With PBEsol, we obtain for trigonal PtPdTe2Se2 (P3m1) a DOS within ~0.4 eV of E_F of 0.394 states/eV per atom.
Calculations on the neutral sulfur vacancy (next to 3 Ta) in trigonal MoTaS2Se2 (P3m1) (-1.5% biaxial strain in the (0001) plane, 24-atom supercell) with optB88-vdW (remark: doubtful) yield a DOS within ~0.4 eV of E_F of 0.328 states/eV per atom.
With PBEsol, we obtain for monoclinic RuCoNa2O4 (C2/m) a DOS within ~0.2 eV of E_F of 0.690 states/eV per atom, a spin polarization near the Fermi level of -72.63 % and a largest local spin magnetic moment μ_spin of 2.612 μ_B.
With LDA, we obtain for K6Si2O7 (P21/c) a calculated maximum bandgap in the neighbourhood of the Fermi energy of 3.465 eV and a calculated HOMO-LUMO gap of 3.465 eV.
With PBE, we obtain for a substitutional iron impurity at the molybdenum site in a sheet of MoS2 (1 out of 12) an electron work function of 5.0 eV.
With PBEsol, we obtain for the neutral indium vacancy in rhombohedral AlGa2InO6 (R3) (supercell size: 40 atoms, reference: pure elements) a ΔE_f of 8.0 eV.
Calculations on orthorhombic ZrHf3O8 (Immm) with PBE yield a lowest zone-center optical phonon frequency (negative if imaginary) of 69.33 1/cm, an orientationally averaged electronic relative permittivity ε_r,∞ of 4.756 and an isotropically averaged refractive index n(λ → ∞) of 2.181.
With PBEsol, we obtain for Pt2Si (P-62m) a volume of 14 Å3/atom. In experiments on Pt2Si (I4/mmm), the volume is 15.49 Å³/atom (diffraction).